DFT (LDA) gives LaMn3Si2 in P6/mmm, no. 191 (spins alternating (0001) planes) a mean atomic volume of 14.8 A^3/atom.
DFT-PBEsol predicts that InN has an elastic constant C44 of 47.88 GPa, a Poisson's ratio from the Hill-averaged bulk and shear moduli of 0.325, an empirically estimated Vickers hardness of 8.143 GPa, a vL (polycrystal) of 5.481 km/s, a transverse acoustic velocity vT in polycrystalline form of 2.793 km/s and a Debye temperature from elastic constants of 373.9 K. When it is measured, the Vickers hardness is 11.2 GPa and the Debye temperature is 660 K (calorimetric, fit over narrow temperature range, heat capacity Debye fit). When InN (P63mc) is measured, the C44 is 55 GPa (film, grazing-incidence inelastic x-ray scattering).
DFT-PBEsol predicts that HfN5V4 in I4/m, no. 87 has a ΔEf of -1.36 eV/atom.
revTPSS predicts that tetragonal RuTa (-1% biaxial strain in the (110) plane) has a mean atomic volume of 15.4 A^3/atom. As measured, unstrained RuTa (P4/mmm) has a volume of 15.37 Å³/atom (diffraction).
PBE+D3 gives LiO3P in R3m, no. 160 a hole effective mass (harmonic mean over directions) of 1.971 m0.
PET-OMAD-S+D3(BJ) (machine-learned potential) gives anatase-type O2Zr in I41/amd, no. 141 (remark: without LO-TO splitting) a maximum zone-center phonon frequency (no LO-TO splitting) of 616 cm⁻¹. When O2Zr (monoclinic, P21/c) is measured, the highest zone-centre phonon is 753 cm⁻¹ (powder, Raman spectroscopy).
DFT-r2SCAN gives Ru3Ta in Pm-3m, no. 221 (+1.5% uniaxial strain along [110]) a mean atomic volume of 14.7 A^3/atom.
LAK predicts that C2TaTi in R-3m, no. 166 has a calculated electronic band gap of 0.00 eV.
DFT (LDA) predicts that KO6ScTaY in P4mm, no. 99 has a calculated electronic band gap of 1.98 eV.
PBE+SOC predicts that CsF in F-43m, no. 216 has a G_VRH of 3.18 GPa, an isotropic Young's modulus in the Voigt–Reuss–Hill (VRH) scheme of 9.08 GPa, a relative energy (rocksalt phase = 0) of 74.05 meV/atom, a Poisson's ratio from the Hill-averaged bulk and shear moduli of 0.427 and a vL (polycrystal) of 2.664 km/s. In the lab, CsF (NaCl structure, Fm-3m) shows a shear modulus of 9.61 GPa (polycrystal, 298 K, Voigt-Reuss-Hill average of single-crystal constants, from single-crystal elastic constants), a Young's modulus of 25.41 GPa (polycrystal, 298 K, Voigt-Reuss-Hill average of single-crystal constants, from single-crystal elastic constants) and a Poisson's ratio of 0.323 (polycrystal, 298 K, Voigt-Reuss-Hill average of single-crystal constants, from single-crystal elastic constants).
DFT-PBEsol predicts that HfO6Sr2Ti in P4/mmm, no. 123 (-0.8% biaxial strain in the (001) plane) has a mean atomic volume of 12.6 A^3/atom.
DFT-PBE predicts that BaO6PbTi2 in Pm, no. 6 (-0.5% biaxial strain in the (001) plane) has a hole effective mass (harmonic mean over directions) of 0.608 m0.
PET-OMat-S (machine-learned potential) predicts that AlNi2O6Sb in R3, no. 146 (+2% biaxial strain in the (0001) plane, other dimensions held) has a strain energy per atom of 11.37 meV/atom and a half-trace of the in-plane stress tensor (compression negative) of 8.454 GPa.
PET-OMat-S (machine-learned potential) predicts that Cd2Se2TeZn in Immm, no. 71 has a mean atomic volume of 23.9 A^3/atom.
RPBE predicts that GaSc2N3 in P-3m1 has a calculated electronic band gap of 0.88 eV.
HSE06+D3(BJ) predicts that theta-Al2O3 in C2/m, no. 12 (+3.38% shear strain between [001] and [010]) has a calculated direct band gap of 6.565 eV. When unstrained Al2O3 (hR10, R-3c) is measured, the band gap is 8.7 eV (ceramic, >99% purity).
SevenNet-l3i5 (machine-learned potential) gives F6KNaZn2 in Fm-3m, no. 225 (+3% uniaxial strain along [001], other dimensions held) a strain energy per atom of 4.441 meV/atom and an axial stress under uniaxial loading (tensile positive) of 3.285 GPa.
DFT-PBE predicts that R-MnO2 has an a-axis lattice constant of 9.290 Å, a lattice parameter b of 2.870 Å, a c-axis length of 4.599 Å, a ρ_calc of 4.709 g/cm^3 and an average nearest-neighbour interatomic distance of 1.890 Å. Measurements on MnO2 (Pnma) find a = 4.5, c = 9.3 Å (ramsdellite, approximate, rounded value, on the paper's own axes) and a density of 4.874 g/cm³ (ramsdellite, from unit cell).
DFT (LDA) gives InN2Sc in P4/mmm, no. 123 a calculated direct band gap of 1.010 eV.
revTPSS predicts that zinc blende GeSi (remark: without LO-TO splitting) has a maximum zone-center phonon frequency (no LO-TO splitting) of 409 cm⁻¹. As measured, Si0.5Ge0.5 (diamond-type random alloy, Fd-3m) has a highest zone-centre phonon of 490 cm⁻¹ (film, 300 K, Raman scattering).
DFT-r2SCAN predicts that GaN2Y in P4/mmm, no. 123 has a G_VRH of 113.9 GPa, an isotropic Young's modulus in the Voigt–Reuss–Hill (VRH) scheme of 279.4 GPa, an elastic constant C11 of 336.1 GPa, an elastic constant C12 of 63.45 GPa, an elastic constant C13 of 105.0 GPa and an elastic constant C33 of 311.8 GPa.
DFT-PBEsol gives AgAlAs2P2 in C2, no. 5 (at 0.5 GPa) (remark: doubtful) a static k value of 18.3.
DFT-PBEsol gives CrSeTe in P3m1, no. 156 (+0.75% shear strain between [0001] and [11-20]) a magnetic moment of 0.78 μ_B/atom.
DFT-PBE predicts that GePd2Si in P21/m, no. 11 has a ρ_calc of 8.224 g/cm^3, an average nearest-neighbour interatomic distance of 2.479 Å, an a-axis lattice constant of 5.730 Å, a lattice parameter b of 3.501 Å, a c-axis length of 6.312 Å and a conventional unit-cell parameter β of 90.01 deg.